Computed values

nickel germanide NiGe [P213], uniaxially strained by -2% along [111] / PET-MAD-S 1.6 (machine-learned potential) / atomic volume: 13 Å^3/atom; vs experiment: unstrained NiGe (Pnma): volume = 13.40 Å³/atom (diffraction)
ReTe2Cl12 [P-1], +1.2% uniaxial strain along [001] / r2SCAN+rVV10 / atomic volume: 27 Å^3/atom; vs experiment: unstrained ReTe2Cl12 (R-3): volume = 28.20 Å³/atom (diffraction)
ordered Sn1.5Si1.5Pb [P3m1], under 4 GPa / DFT (PBEsol) / atomic volume: 28 Å^3/atom
Ba2GeTe3 [P-3m1] / mBEEF / atomic volume: 38 Å^3/atom
Pt-Ni-Cu-Al compound PtNiCu3Al5 [P4mm] / MACE-MPA-0 (machine-learned potential) / atomic volume: 13 Å^3/atom
SiTe2 [P21/c] / rev-vdW-DF2 / atomic volume: 33 Å^3/atom
SnSSe [Cmc21] / HSE06+D3 / atomic volume: 25 Å^3/atom
Mn-Pt-Ni compound MnPt3Ni12 [P4/mmm] / PET-OMat-S (machine-learned potential) / atomic volume: 12 Å^3/atom
Ni-Sn compound Ni3Sn [P63/mmc] / OFR2 / atomic volume: 12 Å^3/atom; vs experiment: volume = 12.89 Å³/atom (diffraction)
NaTaF6 [P42/mcm] / DFT (PBEsol) / atomic volume: 14 Å^3/atom
VCr2CoRh4 [I4/mmm], at 6 GPa / SevenNet-0 (machine-learned potential) / atomic volume: 13 Å^3/atom
Ga4NAs3 [Pmm2] / GFN1-xTB (tight binding) / atomic volume: 21 Å^3/atom
In5Ga2As2Sb5 [R3m], under 3 GPa / r2SCAN meta-GGA / atomic volume: 30 Å^3/atom
NiAg5In4 [C2/m], +1.2% biaxial strain in the (001) plane / HSEsol / atomic volume: 20 Å^3/atom
Ti-In-Sn compound TiInSn [Cmcm] / PET-MAD-S 1.6 (machine-learned potential) / atomic volume: 21 Å^3/atom
Pb4Se3Te [P2/c] / MACE-MPA-0 (machine-learned potential) / atomic volume: 32 Å^3/atom